Simulation summary

With r2SCAN+U, we obtain for CaFe2O4 (Fd-3m) an electron band mass of 15.00 m0.

Calculations on Sn2Pd3Sr (No. 191) with r²SCAN (remark: metallic, and in good metals electrons carry most of the heat) yield a K/G of 2.43, a vl of 4.19 km/s, a sound velocity vT (shear mode) of 2.16 km/s, a mean sound speed of 2.42 km/s, a θD of 259 K and a minimum lattice thermal conductivity κ_min of 0.61 W/mK.

With r²SCAN, we obtain for In4PdIrY2 (No. 38) a nearest-neighbour bond length d(Ir–In) of 2.74 Å, a nearest-neighbour bond length d(Pd–In) of 2.75 Å, a nearest-neighbour bond length d(Y–Pd) of 2.97 Å and a nearest-neighbour bond length d(Y–Ir) of 3.00 Å.

As measured, MgGa2Se4 (defect chalcopyrite-like, tetragonal, I-4) has a band gap of 2.96 eV (powder, 300 K, UV-Vis-NIR diffuse reflectance). Calculations on magnesium gallium selenide (No. 111) with r2SCAN+SOC yield an Eg (r2SCAN+SOC) of 1.71 eV.

Calculations on Mg8Pt2In (C2/m) with r²SCAN yield a reflectance dip wavelength of 720 nm and a reflectivity at the bottom of the spectral dip of 72 %.

Calculations on C22H34N2Ni2O20 (No. 2) with HSE06 yield a theoretical direct band gap of 4.55 eV.

With r2SCAN+rVV10, we obtain for Nb2LiPo4OCl10 (No. 1) a nearest-neighbour bond length d(Nb–O) of 1.88 Å, a nearest-neighbour bond length d(Nb–Cl) of 2.31 Å, a nearest-neighbour bond length d(Li–Cl) of 2.32 Å and a smallest polonium–polonium separation d_min of 2.88 Å.

With r²SCAN, we obtain for cubic Laves phase Ir2Eu a Eu-site Vzz of 0.00 ×10²¹ V/m².